First-principles data

With r2SCAN, we obtain for Tb$_4$Zn$_3$Al [Pmmm, orthorhombic] (remark: 4f levels left out) a theoretical electronic band gap of 0.00 eV.
Calculations on olivine-type Ca$_2$GeS$_4$ with an optimally tuned hybrid with spin-orbit coupling yield a theoretical electronic band gap of 4.60 eV.
Calculations on BaSn$_2$Bi [P4/mmm, tetragonal] with r²SCAN+rVV10 yield a theoretical electronic band gap of 0.00 eV.
Calculations on MgOsF$_6$ [R$\bar{3}$, rhombohedral] with HSE06 yield a theoretical electronic band gap of 2.21 eV.
With HSE06, we obtain for Ba3SrCa2W2O12 [P1] a theoretical electronic band gap of 4.44 eV.
With r2SCAN, we obtain for Ti$_3$Zn$_2$Al$_2$ [Cmmm, orthorhombic] a theoretical electronic band gap of 0.00 eV.
Calculations on nitratine (NaNO$_3$) [R$\bar{3}$c, rhombohedral] with HSE06 yield a theoretical electronic band gap of 5.17 eV.
With HSE06, we obtain for Cu2TeSe3 [Cc] a theoretical electronic band gap of 1.39 eV.
With r²SCAN+U+rVV10, we obtain for MnInBr$_3$ [Pnma, orthorhombic] a theoretical electronic band gap of 2.06 eV.
With r2SCAN, we obtain for Y$_2$FeCrO$_6$ [P2$_1$/c, monoclinic] a theoretical electronic band gap of 1.13 eV.
In experiments on CdGeP2 (I-42d), the band gap is 1.8 eV. Calculations on chalcopyrite CdGeP2 [I-42d] with QSGW yield a theoretical electronic band gap of 1.84 eV.
With r²SCAN+rVV10, we obtain for CdGe$_2$I$_6$ [P$\bar{3}$1m, trigonal] a theoretical electronic band gap of 2.18 eV.
With LDA, we obtain for TiOF [P4/mmm, tetragonal] a theoretical electronic band gap of 0.00 eV.
With HSE06, we obtain for GaSiO3 [P1] a theoretical electronic band gap of 4.59 eV.
With HSE06, we obtain for HgGa4P4Se [R3m] a theoretical electronic band gap of 1.63 eV.
With HSE06, we obtain for MgCd$_2$ZnTe$_4$ [I$\bar{4}$, tetragonal] a theoretical electronic band gap of 2.05 eV.